Q: What does GGA-PBEsol give for NaCuHfSe3 in #62?
A: The volume is 21.6 Å³/atom.
Experimentally, it has a volume of 22.00 Å³/atom (diffraction).

Q: What does PBE+U give for Ca3Co2Si4O14 in #8?
A: The lattice constant a is 11.23 Å, the lattice constant b is 11.02 Å, the lattice constant c is 5.147 Å and the β of the conventional cell is 92.00 °.

Q: What does GGA-PBEsol give for PbZr3O4F6 in Fm-3m (+0.75% biaxial strain in the (001) plane)?
A: The volume is 11.7 Å³/atom.

Q: What does r2SCAN meta-GGA give for GeBiSb3S7 in #156 (remark: doubtful: it includes the strain energy of another functional's geometry)?
A: The formation energy is -0.25 eV/atom.

Q: What does GGA-PBEsol give for Ge5HfN8 in #6?
A: The mean distance from the Hf site to its 4 nearest neighbours is 2.003 Å.

Task: estimate the PBE+D3(BJ) result for zinc silicon nitride in #160.
Answer: elastic constant C13 91.68 GPa, elastic constant C33 369.6 GPa and elastic constant C44 75.03 GPa

Q: What does DFT-LDA give for Pb2SeTe in #166?
A: The calculated smallest direct gap is 0.385 eV.
When PbSe0.5Te0.5 (alloy, Fm-3m) is measured, the band gap is 0.3 eV (300 K, optical gap).

Task: estimate the GGA-PBE result for BST50 in #123.
Answer: formation energy -3.14 eV/atom

Task: estimate the DFT-LDA result for TaWCo3Cu in #160 (under biaxial strain of +0.5% in the (0001) plane).
Answer: volume 11.9 Å³/atom

Task: estimate the GGA-PBE result for Sn5Ge5Si2 in #8 ([100], [010] shear strain component = +5.4%).
Answer: density of states within about 0.4 eV of the Fermi level 0.119 states/eV per atom, energy relative to the unstrained cell 9.254 meV/atom and shear stress 1.971 GPa

Task: estimate the SevenNet-l3i5 (machine-learned potential) result for La2NiHfO6 in #123.
Answer: volume 13.1 Å³/atom

Task: estimate the r2SCAN meta-GGA result for BaAl2ZrO6 in #123.
Answer: volume 10.5 Å³/atom